compound & space group & experiment & theory & result \\
\hline
W2MoN3 & P-6m2 & - & SevenNet-l3i5 (machine-learned potential) & shear modulus (Hill average) 98.71 GPa; Young's modulus (Hill average) 272.4 GPa; elastic constant C11 521.1 GPa; elastic constant C12 300.4 GPa; elastic constant C13 282.7 GPa; elastic constant C33 625.5 GPa \\
orthorhombic As$_{2}$TiW & No. 44 & - & PET-OMat-S (machine-learned potential) & shear modulus (Hill average) 89.22 GPa; Young's modulus (Hill average) 224.5 GPa \\
diamond cubic Si & Fd-3m & shear modulus 66.2 GPa, Young's modulus 169 GPa (along cantilever length), C11 165.8 GPa (diamond cubic, single crystal, 298 K, p-type, 410 ohm cm), C12 63.9 GPa (diamond cubic, single crystal, 300 K, picosecond acoustics phonon imaging), C44 79.62 GPa (single crystal, 300 K) & DFT (r2SCAN) & shear modulus (Hill average) 69.36 GPa; Young's modulus (Hill average) 168.2 GPa; elastic constant C11 168.8 GPa; elastic constant C12 61.84 GPa; elastic constant C44 82.51 GPa \\
rhombohedral ordered Si$_{0.5}$Ge$_{0.5}$ & No. 146 & - & Tersoff (force field) & shear modulus (Hill average) 56.29 GPa; Young's modulus (Hill average) 138.7 GPa; elastic constant C11 165.9 GPa; elastic constant C12 52.83 GPa; elastic constant C13 40.36 GPa; elastic constant C33 178.4 GPa \\
orthorhombic Ba$_{2}$I$_{2}$O & No. 72 & - & MACE-MPA-0 (machine-learned potential) & shear modulus (Hill average) 10.24 GPa; Young's modulus (Hill average) 26.76 GPa; Poisson's ratio (Hill average) 0.307; longitudinal speed of sound in a polycrystal 2.755 km/s; transverse speed of sound in a polycrystal 1.453 km/s; elastic Debye temperature 144.8 K \\
monoclinic Mo$_{2}$N$_{3}$W & No. 12 & - & PET-MAD-S 1.6 (machine-learned potential) & shear modulus (Hill average) 174.7 GPa; Young's modulus (Hill average) 441.6 GPa; Poisson's ratio (Hill average) 0.264; longitudinal speed of sound in a polycrystal 6.855 km/s; transverse speed of sound in a polycrystal 3.883 km/s; elastic Debye temperature 597.2 K \\
monoclinic As$_{5}$Nb$_{6}$P & No. 5 & - & PET-OMAD-S (machine-learned potential) & shear modulus (Hill average) 77.95 GPa; Young's modulus (Hill average) 201.1 GPa; Poisson's ratio (Hill average) 0.290; longitudinal speed of sound in a polycrystal 5.786 km/s; transverse speed of sound in a polycrystal 3.147 km/s; elastic Debye temperature 407.1 K \\
trigonal CrN$_{3}$NbZr & No. 156 & - & MACE-MPA-0 (machine-learned potential) & shear modulus (Hill average) 103.7 GPa; Young's modulus (Hill average) 274.2 GPa; elastic constant C11 400.8 GPa; elastic constant C12 196.1 GPa; elastic constant C13 193.6 GPa; elastic constant C33 347.4 GPa \\
tetragonal ordered AlP$_{0.8}$As$_{0.2}$ & No. 82 & - & GFN1-xTB (tight binding) & shear modulus (Hill average) 36.47 GPa; Young's modulus (Hill average) 93.14 GPa; elastic constant C11 109.9 GPa; elastic constant C12 45.24 GPa; elastic constant C13 53.64 GPa; elastic constant C33 102.0 GPa \\
cubic CoFeO$_{8}$Ti$_{4}$ & No. 216 & - & PET-OMat-S (machine-learned potential) & shear modulus (Hill average) 55.36 GPa; Young's modulus (Hill average) 147.1 GPa; elastic constant C11 202.7 GPa; elastic constant C12 113.8 GPa; elastic constant C44 64.09 GPa \\
orthorhombic Co$_{3}$Pt$_{2}$Re$_{3}$ & No. 38 & - & PET-OMat-S (machine-learned potential) & shear modulus (Hill average) 118.3 GPa; Young's modulus (Hill average) 306.6 GPa \\
cubic Cs$_{2}$H$_{6}$Pt & No. 225 & - & DFT (PBEsol) & shear modulus (Hill average) 5.58 GPa; Young's modulus (Hill average) 14.77 GPa; elastic constant C11 21.27 GPa; elastic constant C12 10.20 GPa; elastic constant C44 5.62 GPa \\
monoclinic O$_{6}$SnSr$_{2}$Zr & No. 12 & - & rigid-ion Morse (force field) & shear modulus (Hill average) 76.29 GPa; Young's modulus (Hill average) 196.8 GPa \\
HfSi3C2Ge2 & Cm & - & MACE-MPA-0 (machine-learned potential) & shear modulus (Hill average) 42.74 GPa; Young's modulus (Hill average) 113.0 GPa; Poisson's ratio (Hill average) 0.322; longitudinal speed of sound in a polycrystal 5.205 km/s; transverse speed of sound in a polycrystal 2.668 km/s; elastic Debye temperature 361.3 K \\
orthorhombic HgLaNiSi & No. 65 & - & SevenNet-0 (machine-learned potential) & shear modulus (Hill average) 27.19 GPa; Young's modulus (Hill average) 73.39 GPa \\
trigonal N$_{12}$Ta$_{5}$W$_{5}$ & No. 150 & - & MACE-MPA-0 (machine-learned potential) & shear modulus (Hill average) 99.81 GPa; Young's modulus (Hill average) 264.6 GPa; elastic constant C11 400.1 GPa; elastic constant C12 200.8 GPa; elastic constant C13 180.0 GPa; elastic constant C33 359.1 GPa \\